First-principles data

YbRhIn5 (P4/mmm) by DFT-r2SCAN (remark: doubtful: the average over energy may be far from the value at the Fermi level itself, and can even change the other way) → mean density of states in a window of roughly ±0.4 eV centred on E_F 1.323 states/eV per atom
As1 Ga2 In2 P3 (Cmm2, no. 35) by DFT-r2SCAN → compression modulus 73 GPa
Al3 Ga1 Sb4 (I-42m, no. 121), neutral Al vacancy (site 2 of 2), periodic cell with 32 atoms by DFT-r2SCAN → average outward relaxation of the first-neighbor shell around the defect -0.115 Å, maximum atomic displacement in the host lattice 0.127 Å
Mg3 S4 Se2 Zn3 (Cm, no. 8), Sb replacing Se (next to 2 Mg and 2 Zn), sublattice concentration 1/6 by DFT (LDA) → total spin moment per cell 1 μ_B, largest atomic spin magnetic moment 0.676 μ_B
S4 Sn1 W1 (Cm, no. 8), two-dimensional (2D) nanosheet, 1-layer slab by DFT-r2SCAN (remark: doubtful: it includes the strain energy of another functional's geometry) → ΔH_f -0.35 eV/atom
Cd2SnSiO6 (R3), Ga substituting for Sn, 1 in 4 by DFT-HSE06 → calculated maximum gap around the Fermi energy 2.873 eV, total spin moment per cell 1 μ_B, largest atomic spin magnetic moment 0.128 μ_B
Ca1 Ge1 Zn1 (P31m, no. 157), neutral Ca-on-Ge antisite (3-fold site), 27-atom cell, chemical potentials of the pure elements by PET-OMAD-S (machine-learned potential) → E_f 3.77 eV
alpha-NiMoO4 (C2/m) by DD-PBE0 → calculated maximum gap around the Fermi energy 3.232 eV, calculated gap between the highest occupied and lowest unoccupied levels 3.232 eV, largest atomic spin magnetic moment 1.668 μ_B; vs expt.: optical gap 2.81 eV (powder, UV-Vis diffuse reflectance), ordered moment 1.45 μB (for Ni, 1.5 K, neutron powder diffraction)
C4 Cu4 Lu3 Y1 (I-42m, no. 121) by PET-OMat-S (machine-learned potential) → ΔH_f -0.24 eV/atom
ScPtGa (P-62m) by DFT-PBEsol → ΔH_f -1.09 eV/atom
CsO3 (P21/c), (001) surface, 7.7 Å film by DFT (LDA) → IP 4.01 eV
Al2 Cu2 Ir1 Pt1 Zr2 (P-4m2, no. 115) by HISS → calculated electronic band gap 0.00 eV
ZrSnSe4, Ga substituting for Sn in a sheet, 16.7% Ga by DFT-r2SCAN (remark: doubtful: the result may have an error that comes from the set-up or the analysis) → average distance from the impurity site to the 6 nearest atoms 2.717 Å
Ba2ZnAsSb (P21/m) by DFT-r2SCAN (remark: doubtful) → CBM effective mass 0.27 m0
F6 Ni1 Pd1(10-10) slab (R-3, no. 148), 7.1-Å-thick slab by r2SCAN+rVV10 → magnetic moment per atom 0.16 Bohr magnetons per atom
Ba1 Co1 H6 Na1 (F-43m, no. 216), Y replacing Ba, sublattice concentration 1/4 by DFT (LDA) (remark: doubtful: differences from other cells or methods may come from unequal k-meshes, smearings or other settings) → total spin moment per cell 0.000 μ_B, largest atomic spin magnetic moment 0.000 μ_B
Al5 Co1 Ta1 Ti3 (P4mm, no. 99), neutral Co-on-Ti antisite (site 3 of 3), periodic cell with 40 atoms by DFT-r2SCAN → mean density of states in a window of roughly ±0.4 eV centred on E_F 0.571 states/eV per atom, near-E_F spin polarization 1.24 %, largest atomic spin magnetic moment 1.790 μ_B
Al3 Pd4 Ti1 (R-3m, no. 166) by DFT-HSE06 → mean density of states in a window of roughly ±0.4 eV centred on E_F 0.356 states/eV per atom
Nb2MoNi (P4/mmm), (110) surface, 6.8 Å film by r2SCAN+rVV10 → surface energy γ 2.69 J m-2
Au2 P1 Rb1 Se4(100) slab (I222, no. 23), 12.8-Å-thick slab by DFT-PBEsol → IP 4.60 eV
Ti8 Zn1(001) slab (I4/mmm, no. 139), 5.9-Å-thick slab by DFT-r2SCAN → average nearest-neighbor distance ⟨d_NN⟩ 2.728 Å, film thickness t from the outermost nuclear positions 3.691 Å, shortest nearest-neighbor distance 2.706 Å
Nb2Ni2GeSi (Pmc21) by DFT-HSE06 → mean density of states in a window of roughly ±0.4 eV centred on E_F 0.421 states/eV per atom
MgCdIn4O8 (C2/m) by DFT-r2SCAN → a 10.99 Å, unit-cell parameter b 6.449 Å, c 6.348 Å
Ag2 Ge1 Pb1 S4 (Ama2, no. 40), neutral Ge-on-Pb antisite, 32-atom cell, chemical potentials of the pure elements by DFT-r2SCAN → E_f 1.31 eV